DFT results

formula & symmetry & system & observed & method & remark & volume [Å³/atom] \\
\hline
CoPt2Ni & P2/m & - & - & EAM (force field) & - & 12.8 \\
MgYPt2Al2 & P-3m1 & - & - & PBEsol & - & 17.8 \\
V2CoC & R3m & - & - & r2SCAN & - & 10.9 \\
Zr3IrZnNiAl3 & P-6, no. 174 & - & - & SOGGA & - & 16.5 \\
CsAu2PSe4 & I222 & at 1.5 GPa & - & HISS & - & 29.1 \\
Pt4AlGa3Ge4 & P-43m, no. 215 & +2% uniaxial strain along [001] & - & PBEsol & - & 17.6 \\
MgHf3P4 & Pm-3m, no. 221 & - & - & WC & - & 17.8 \\
In4AsP3 & Pm-3m, no. 221 & +2% uniaxial strain along [110] & - & PET-OMat-S (machine-learned potential) & - & 22.0 \\
Pt2Se3Te & P3m1, no. 156 & -1% uniaxial strain along [1-100] & - & HSE06+D3(BJ) & - & 19.9 \\
Ba4SeTe3 & Cmmm, no. 65 & - & - & WC & - & 40.4 \\
BaZn2GaSn & I4mm & - & - & optPBE-vdW & - & 24.9 \\
CaSiPAs & I212121, no. 24 & - & - & r2SCAN & - & 22.9 \\
Ta3C2 & R-3c & - & - & PBEsol & - & 12.6 \\
In2Ga3As4Sb & R3m, no. 160 & - & - & BEEF-vdW & - & 27.9 \\
AgZnBi & C2/m, no. 12 & - & - & N12 & doubtful & 21.9 \\
WC-type molybdenum mononitride & P-6m2, no. 187 & - & MoN (P63mc): volume 10.01 Å³/atom (diffraction) & OFR2 & - & 10.0 \\